Task: estimate the PET-MAD-S 1.6 (machine-learned potential) result for zinc sulphate (ZnSO₄) [Pnma] (-2% isotropic strain within the (100) plane).
Answer: average volume per atom 11.1 Å3/atom
Experiment gives unstrained ZnSO4 (Pnma) a volume of 11.48 Å³/atom (diffraction).

Q: What does PBEsol give for In2NAs [P3m1] (-1% biaxial strain in the (10-10) plane)?
A: The average volume per atom is 21.1 Å3/atom.